| Crystal | Space group | Functional | Lattice constant a [Å] | Unit-cell edge length c [Å] | experimental value |
|---|---|---|---|---|---|
| Nb₅Ga₃ | I4/mcm | rev-vdW-DF2 | 10.304 | 5.052 | a = 10.301, c = 5.06 Å (diffraction) |